Simulation summary

- (010) silicon dioxide surface [Cc], 12.8 Å film: Vashishta (force field) surface energy 0.21 J/m² [experiment: SiO2 (phase not stated): mean surface energy 0.287 J/m²]
- ordered In₀.₅Ga₀.₅Se₀.₇₅Te₀.₂₅ [P1], phosphorus replacing selenium (P(Se)) (site 1 of 3), under +1% of biaxial strain in the (100) plane (on the ordered crystal's own axes), 1 in 12: PET-OMAD-S+D3(BJ) (machine-learned potential) ΔE_sub 1.07 eV
- zinc-blende InSb [F-43m], (110) surface, 9.1 Å film: PBE ionisation energy 4.48 eV [experiment: ionisation energy 4.77 eV (single crystal, (110) face, 300 K, p-type, 5e14 cm-3, photoelectric emission)]
- ordered Cd₀.₂Zn₀.₈S [R3m]: PET-OMat-S+D3(BJ) (machine-learned potential) ΔHf -0.82 eV atom⁻¹
- NaCuAs [P6₃/mmc], neutral copper antisite on the arsenic site (Cu(As)), 24-atom cell, from the pure elements: PBE energy of formation 1.79 eV
- SrCa3Pb12 [Im-3m], neutral N interstitial, 32-atom cell, from the pure elements: PBE (remark: doubtful) energy of formation 3.26 eV
- (001) monoclinic InGaO₃ surface [C2/m], 11.8 Å film: rev-vdW-DF2 ionisation energy 6.79 eV
- antifluorite disodium oxide, magnesium replacing sodium (Mg(Na)), 1 in 32: PBE+D3(BJ) ΔE_sub -0.45 eV
- (101) Cu₂TlSe₂ surface [I4/mmm], 7.3 Å film: PBEsol work function Φ 5.24 eV
- ordered Sn₀.₂₅Si₀.₇₅ [P3m1]: MACE-MPA-0 (machine-learned potential) C44 28.41 GPa, ν (Hill average) 0.301, longitudinal sound speed in the polycrystalline material 5.653 km s⁻¹, transverse sound velocity vt of the polycrystalline aggregate 3.014 km s⁻¹, θD from elastic constants 347.8 K
- CoNiAl₂, (110) film, about 8 Å thick: BLYP work function Φ 4.42 eV
- Cs2Zn2Cl3Br3 [P-6m2]: PBE electron effective mass m* 0.37 mₑ
- ordered Hf₀.₇₅Ti₀.₂₅O₂ [Fmm2]: HSE06 theoretical bandgap energy 5.11 eV
- SbGaSe₂Te [Cm], sheet, 1 layer: LDA (remark: doubtful) work function Φ 5.27 eV
- PbCdSnTe₃ [Cm]: PET-OMat-S (machine-learned potential) average volume per atom 32.8 Å³/atom
- L12 Pt3Fe [Pm-3m], (111) surface, 8.9 Å film: PBEsol (remark: not the ground state) mean nearest-neighbor separation 2.652 angstrom, vertical distance between the film's topmost and bottommost nuclei 6.656 angstrom, minimum atomic pair distance r_min 2.626 angstrom
- ZrSnS₂Se₂ [Cm], sheet, 1 layer: r2SCAN+rVV10 DOS near EF (about ±0.2 eV) 0.100 states/eV per atom
- WSSe [P3m1], bismuth replacing selenium (Bi(Se)) (site 1 of 4), 1 in 12: PBE+D3(BJ) unit cell dimension a 3.213 angstrom, lattice constant c 25.28 angstrom, average nearest-neighbor distance at the 3-coordinate dopant site 2.899 angstrom, relative change in volume per atom 1.257 %
- wurtzite AlN [P63mc], (10-10) surface, 8.1 Å film: PBEsol+D3(BJ) CBM depth below vacuum 3.13 eV [experiment: AlN (P63mc): electron affinity 1.9 eV]
- NbW₃S₂Se₆ [P3m1], bromine replacing selenium (Br(Se)) (site 1 of 6), 1 in 18: rev-vdW-DF2 DOS near EF (about ±0.4 eV) 0.296 states/eV per atom
- (110) L10 AuCu surface [P4/mmm], 16.0 Å film: r2SCAN DOS near EF (about ±0.2 eV) 0.296 states/eV per atom
- ordered Ge₀.₂₅Si₀.₇₅ [P3m1], neutral silicon vacancy defect (Vac(Si)) (site 7 of 9), 48-atom cell: r2SCAN+rVV10 theoretical energy separation between the highest filled and lowest empty states 0.000 eV
- (110) Fe₂CoNi₂ surface [I4/mmm], 7.0 Å film: MACE-MPA-0 (machine-learned potential) surface energy 2.46 J/m²
- ordered Mg₀.₅Zn₀.₅O [R3m], copper replacing zinc (Cu(Zn)) (site 2 of 2), 1 in 8: LDA theoretical width of the largest electronic gap close to EF 0.807 eV, theoretical energy separation between the highest filled and lowest empty states 0.000 eV [experiment: Mg0.5Zn0.5O (alloy, P63mc): band gap 4.5 eV (film)]
- In₂GaAsSb₂ [P3m1], selenium replacing antimony (Se(Sb)) (next to 1 Ga and 3 In), 1 in 8: PBEsol (remark: doubtful) ΔE_sub -0.60 eV
- BaPbTiSnO₆ [Imm2]: PBE (remark: doubtful) electron effective mass m* 1.97 mₑ
- Pt2GeSi [Pmma], (100) surface, 7.5 Å film: r2SCAN theoretical bandgap energy 0.00 eV
- Mg7Zn [P-6m2]: PW91 (remark: doubtful: it includes the strain energy of another functional's geometry) alloy formation energy referenced to the P63/mmc phases of magnesium and zinc -7.832 meV atom⁻¹
- Ta2NbSi6 [C222], neutral Nb-on-Ta antisite, 36-atom cell: PBE mean outward NN displacement Δr around the defect -0.003 angstrom, maximum host-atom displacement 0.005 angstrom
- ordered AlAs₀.₅Sb₀.₅ [Cm]: PBE+D4 Voigt–Reuss–Hill shear modulus 34.87 GPa, Hill-averaged Young's modulus 88.00 GPa
- Hf₂ZrS₃Se₃ [P3m1], bromine replacing sulfur (Br(S)) (site 3 of 3), 1 in 12: rSCAN theoretical energy separation between the highest filled and lowest empty states 0.000 eV
- (010) lanthanum yttrium oxide surface [P2₁/m], 5.6 Å film: WC (remark: doubtful: it includes the strain energy of another functional's geometry) surface energy 1.39 J/m²